DFT results

| Compound | Space group | Theory | Volume [Å³ per atom] | measured |
|---|---|---|---|---|
| Ac2NiMnO6 | P-3m1 | r2SCAN+U | 12 | - |
| SrAg3O4 | Pm-3n | r2SCANh | 14 | - |
| CaWMoO7 | P1, No. 1 | DFT (r2SCAN) | 13 | - |
| LiLaSnP2 | I-4m2, No. 119 | DFT (r2SCAN) | 22 | - |
| KNiO3 | P63/mmc, No. 194 | DFT (r2SCAN) | 14 | - |
| CuNb2S4 | R3m, No. 160 | DFT (r2SCAN) | 18 | - |
| Cs2BeCrCl6 | P21/m, No. 11 | r2SCAN+rVV10 | 29 | - |
| AcFeMoO6 | P4/nmm, No. 129 | r2SCAN+U | 14 | - |
| Ba2Fe2O5 | Cmcm, No. 63 | r2SCAN+U | 15 | - |
| RbLa(O2)2 | I-42d, No. 122 | hybrid DFT (HSE06) | 18 | - |
| Sc4Ru7SiAs5 | I4mm, No. 107 | DFT (r2SCAN) | 16 | - |
| KLiMoO4 | P63, No. 173 | DFT (r2SCAN) | 17 | - |
| Ag2BiSbSe4 | Imma, No. 74 | r2SCAN+rVV10 | 24 | - |
| Tb2O3 | P63/mmc, No. 194 | DFT (r2SCAN) | 14 | Tb2O3 (C2/m): volume = 14.19 Å³/atom (diffraction) |
| BaGdMoO4 | Cmcm, No. 63 | r2SCAN+U | 15 | - |
| ScCo3C | Pm-3m, No. 221 | DFT (PBEsol) | 11 | - |
| Ba(ClO4)2 | C2/m, No. 12 | DFT (r2SCAN) | 14 | Ba(ClO4)2 (Fddd): volume = 13.84 Å³/atom (298 K, diffraction) |
| Ge2HS4Br | P1, No. 1 | r2SCAN+D4 | 24 | - |
| Li4Mg2P2Te | P3m1 | r2SCANh | 19 | - |
| CoNiSiP | P4/nmm, No. 129 | DFT (r2SCAN) | 11 | - |
| ZnFeO2 | Pna21, No. 33 | PBE+U | 13 | - |
| (C3N3Cl3)(Cl2)3 | R3, No. 146 | PBE+D3 | 26 | - |
| ZrIr | P63/mmc, No. 194 | DFT (PBE) | 20 | ZrIr (Pm-3m): volume = 18.26 Å³/atom (diffraction) |
| Ti2TaCo2Si3 | Cmcm | DFT (PBE) | 14 | - |
| CuNiO(SO4) | P-1, No. 2 | r2SCAN+U | 12 | - |
| Cs2ZnSn | Cmcm, No. 63 | DFT (r2SCAN) | 44 | - |
| KB5C | Ima2, No. 46 | DFT (PBE) | 10 | - |
| Mg2MnN2 | C2/m, No. 12 | DFT (r2SCAN) | 12 | - |
| pyrochlore Lu2V2O7 | Fd-3m, No. 227 | DFT (r2SCAN) | 11 | - |
| SrPtSn3 | I4mm, No. 107 | DFT (PBE) | 27 | - |
| MgSiF6 | Fm-3m, No. 225 | r2SCAN0 | 12 | - |
| NOI | Pnma, No. 62 | r2SCAN+D4 | 24 | - |